DFT results

GGA-PBE gives rhombohedral NiPt intermetallic (R-3m) a volume per atom of 14 Å3/atom.

GGA-PBE gives rhombohedral KO<sub>3</sub>Br (R3m) (ε_[1-100] = +2.4%, uniaxial) a volume per atom of 19 Å3/atom. In the lab, unstrained KO3Br (R3m) shows a volume of 16.95 Å³/atom (diffraction).

PET-OMAD-S (machine-learned potential) gives trigonal TaNbN<sub>2</sub> (tantalum niobium nitride) (P3m1) a bulk modulus B of 250 GPa.

GGA-PBE predicts that an ultrathin sheet of Ga<sub>2</sub>SbPSe<sub>6</sub> has a computed E<sub>gap</sub> of 0.8 eV.

r²SCAN gives tetragonal GeSiO<sub>4</sub> (I-4) ((110) in-plane biaxial strain of +2.4%, no out-of-plane cell relaxation) (remark: doubtful) a harmonic average of the effective mass of holes over crystal directions of 5.294 mₑ.

MACE-MPA-0 (machine-learned potential) gives hexagonal GaScN<sub>2</sub> (gallium scandium nitride) (P-6m2) a volume per atom of 12 Å3/atom.

GGA-PBEsol predicts that monoclinic IrPt<sub>7</sub>Ge<sub>2</sub>Si<sub>6</sub> (Pm) (remark: doubtful: it includes the strain energy of another functional's geometry) has an E<sub>form</sub> of -0.7 eV per atom.

GGA-PBE predicts that trigonal Te (P3121) (-2.25% uniaxial strain along [11-20]) has an energy relative to the unstrained structure of 1.485 meV atom⁻¹ and a uniaxial stress (tension positive) of -0.501 GPa.

LDA gives LaBiAl2O6 (R32) an E<sub>form</sub> of -3.1 eV per atom.

GGA-PBEsol gives monoclinic GaAlO<sub>3</sub> (gallium aluminum oxide) (Cm) an E<sub>form</sub> of -2.5 eV per atom.

r²SCAN+D3(BJ) predicts that triclinic H<sub>12</sub>CuSnN<sub>2</sub>O<sub>6</sub> (P-1) has a volume per atom of 7 Å3/atom. As measured, it has a volume of 7.88 Å³/atom (diffraction).

GGA-PBE predicts that zinc-blende SnGe has a theoretical density of 5.318 g/cc, a mean nearest-neighbour (NN) spacing of 2.687 Å, a lattice constant a of 6.206 Å and an avg. NN distance at the Sn site (4 neighbors) of 2.687 Å.